{"compound": "ZnSe", "space_group": "P4/nmm, No. 129", "system": "(001) plane strained biaxially by +3%, remaining dimensions unchanged", "method": "PBE+D3(BJ)", "remark": "doubtful", "static dielectric constant": 14, "experiment": "unstrained ZnSe (F-43m): static permittivity = 8.7"}
{"compound": "TiSiC₂", "space_group": "R3m, No. 160", "system": "(0001) plane strained biaxially by -2%", "method": "DFT (r2SCAN)", "static dielectric constant": 18}
{"compound": "Ca2SnO4", "space_group": "Pbam", "method": "DFT-PBE", "static dielectric constant": 13}
{"compound": "AlGa₃O₆", "space_group": "R3, No. 146", "method": "DFT-PBEsol", "static dielectric constant": 14}
{"compound": "GeSi5C6", "space_group": "P3m1", "method": "DFT-PBEsol", "static dielectric constant": 11}
{"compound": "TaRbO₃", "space_group": "R3m, No. 160", "method": "DFT-PBE", "static dielectric constant": 42, "experiment": "TaRbO3 (Pm-3m): static permittivity = 1500 (300 K, LCR meter)"}
{"compound": "cubic Li₂S", "system": "(110) plane strained biaxially by +1.2%", "method": "DFT-PBE", "static dielectric constant": 8}
{"compound": "SrO₂", "space_group": "I4/mmm, No. 139", "method": "DFT-PBEsol", "static dielectric constant": 14}
{"compound": "layered hexagonal AlN", "space_group": "P63/mmc", "method": "DFT-PBE", "remark": "doubtful", "static dielectric constant": 29, "experiment": "AlN (2H, P63mc): static permittivity = 8.5"}
{"compound": "CuCNSe", "space_group": "R3m, No. 160", "method": "DFT-PBEsol", "static dielectric constant": 6}
{"compound": "ZnCdS₂", "space_group": "P3m1, No. 156", "system": "(0001) plane strained biaxially by -3%", "method": "DFT (r2SCAN)", "static dielectric constant": 9}
{"compound": "anti-CdCl2-type Cs₂O", "system": "(0001) plane strained biaxially by +2.4%, remaining dimensions unchanged", "method": "DFT-PBEsol", "static dielectric constant": 12}